Computed values

TiTaC$_2$ (space group Pmmn) was studied in MACE-MPA-0 (machine-learned potential) (remark: without LO-TO splitting), where its top zone-centre optical mode equals 679 cm^-1.

In the lab, YTaO4 (C2/c) shows a highest zone-centre phonon of 825 cm⁻¹ (powder, Raman at room temperature). yttrium orthotantalate (space group P$\bar{4}$m2) was studied in DFT (LDA) (remark: without LO-TO splitting), where its top zone-centre optical mode equals 682 cm^-1.

Within PET-OMat-S (machine-learned potential), SiNbCN (space group R3m) (remark: without LO-TO splitting) is found to have a top zone-centre optical mode of 714 cm^-1.

Within DFT (PBEsol), FePd (space group Pm-3m) (remark: not the ground state; without LO-TO splitting) is found to have a top zone-centre optical mode of 188 cm^-1.

Within DFT (PBE), ordered InSb$_{0.25}$As$_{0.75}$ (space group P$\bar{4}$3m) (remark: doubtful; without LO-TO splitting) is found to have a top zone-centre optical mode of 192 cm^-1.

When ZrO2 (monoclinic, P21/c) at ambient pressure is measured, the highest zone-centre phonon is 753 cm⁻¹ (powder, Raman spectroscopy). Within DFT (PBE), cubic zirconium oxide (P = 8 GPa) (remark: without LO-TO splitting) is found to have a top zone-centre optical mode of 573 cm^-1.

As measured, Ge (P63/mmc) has a highest zone-centre phonon of 299 cm⁻¹ (4-layer polytype, powder, Raman). Within AM05, hexagonal-diamond Ge (space group P63/mmc) (remark: without LO-TO splitting) is found to have a top zone-centre optical mode of 291 cm^-1.

ScBi2RuO6 (space group R3) was studied in SevenNet-l3i5 (machine-learned potential) (remark: without LO-TO splitting), where its top zone-centre optical mode equals 621 cm^-1.

MnCoPt$_3$Pd$_3$ (space group P$\bar{4}$m2) was studied in PET-OMat-S (machine-learned potential) (remark: without LO-TO splitting), where its top zone-centre optical mode equals 206 cm^-1.

Within PET-MAD-S 1.6 (machine-learned potential), Cs$_3$IBr$_2$ (space group P$\bar{6}$m2) (remark: without LO-TO splitting) is found to have a top zone-centre optical mode of 94 cm^-1.

Within PET-OMat-S (machine-learned potential), TiRu$_2$NbO$_8$ (space group Cmmm) (remark: without LO-TO splitting) is found to have a top zone-centre optical mode of 704 cm^-1.

As measured, Si0.5Ge0.5 (diamond-type random alloy, Fd-3m) has a highest zone-centre phonon of 490 cm⁻¹ (film, 300 K, Raman scattering). Within GFN1-xTB (tight binding), ordered Si$_{0.5}$Ge$_{0.5}$ (space group Cm) (remark: without LO-TO splitting) is found to have a top zone-centre optical mode of 429 cm^-1.

Within PET-MAD-S 1.6 (machine-learned potential), Nb$_3$ZrN$_4$ (space group C2/m) (remark: without LO-TO splitting) is found to have a top zone-centre optical mode of 561 cm^-1.

Within DFT (PBEsol), rhombohedral lanthanum aluminum oxide (remark: without LO-TO splitting) is found to have a top zone-centre optical mode of 755 cm^-1.

Within DFT (r2SCAN), PdTe2 (space group P-3m1) (at 6 GPa) (remark: without LO-TO splitting) is found to have a top zone-centre optical mode of 192 cm^-1.

Within PET-OMat-S (machine-learned potential), Ti$_4$NiP (space group P4/mcc) (remark: without LO-TO splitting) is found to have a top zone-centre optical mode of 372 cm^-1.

Within DFT (r2SCAN), vacancy-ordered double perovskite cesium hexaiodostannate(IV) (remark: without LO-TO splitting) is found to have a top zone-centre optical mode of 158 cm^-1.

Within DFT (LDA), NaHS (space group P21/m) (+5.4% shear strain between [001] and [010]) (remark: without LO-TO splitting) is found to have a top zone-centre optical mode of 2377 cm^-1.

Within PET-MAD-S 1.6+D3(BJ) (machine-learned potential), CdI2-type magnesium dibromide (ε$_{biax}$ = +1% in the (0001) plane, all other strains zero) (remark: without LO-TO splitting) is found to have a top zone-centre optical mode of 315 cm^-1.

In experiments on unstrained In0.5Ga0.5P (alloy, F-43m), the highest zone-centre phonon is 372 cm⁻¹ (infrared transmission). ordered In$_{0.5}$Ga$_{0.5}$P (space group Pmn2$_1$) (under biaxial strain of -1.5% in the (001) plane) was studied in DFT (r2SCAN) (remark: without LO-TO splitting), where its top zone-centre optical mode equals 377 cm^-1.

L12 Pt$_3$Zn (space group Pm$\bar{3}$m) was studied in DFT (PBE) (remark: without LO-TO splitting), where its top zone-centre optical mode equals 185 cm^-1.

Measurements on TiO2 (I41/amd) find a highest zone-centre phonon of 639 cm⁻¹ (anatase, powder, Raman). anatase titania was studied in DFT (r2SCAN) (remark: without LO-TO splitting), where its top zone-centre optical mode equals 630 cm^-1.

hcp niobium metal was studied in DFT (PBE) (remark: without LO-TO splitting), where its top zone-centre optical mode equals 237 cm^-1.

CdI2-type magnesium diiodide (space group P$\bar{3}$m1) was studied in PBE+D3(BJ) (remark: without LO-TO splitting), where its top zone-centre optical mode equals 267 cm^-1.

Within DFT (PBEsol), titanium monosilicide (space group Cmmm) (ε$_{biax}$ = +3% in the (001) plane, all other strains zero) (remark: without LO-TO splitting) is found to have a top zone-centre optical mode of 340 cm^-1.

Within DFT (PBEsol), HfW (space group Pm$\bar{3}$m) (under biaxial strain of +2.4% in the (110) plane) (remark: without LO-TO splitting) is found to have a top zone-centre optical mode of 163 cm^-1.

Within DFT (PBEsol), ScInN2 (space group R-3m) (+2% biaxial strain in the (0001) plane) (remark: without LO-TO splitting) is found to have a top zone-centre optical mode of 585 cm^-1.

Experiment gives unstrained Bi2Se3 (R-3m) a highest zone-centre phonon of 173 cm⁻¹ (Raman). Within DFT (LDA), rhombohedral bismuth triselenide (space group R$\bar{3}$m) (under biaxial strain of +3% in the (0001) plane) (remark: without LO-TO splitting) is found to have a top zone-centre optical mode of 170 cm^-1.

A sheet of ZrS2 was studied in WC (remark: without LO-TO splitting), where its top zone-centre optical mode equals 342 cm^-1.

A 2D form of Mo$_3$S$_4$Se$_2$ (under an in-plane biaxial strain of +0.5%) was studied in GFN1-xTB (tight binding) (remark: without LO-TO splitting), where its top zone-centre optical mode equals 387 cm^-1.

LuNbO4 (space group Cmmm) was studied in MACE-MPA-0 (machine-learned potential) (remark: without LO-TO splitting), where its top zone-centre optical mode equals 755 cm^-1.

Cs3AgO (space group P63/mmc) (-3% biaxial strain in the (10-10) plane) was studied in DFT (PBEsol) (remark: without LO-TO splitting), where its top zone-centre optical mode equals 330 cm^-1.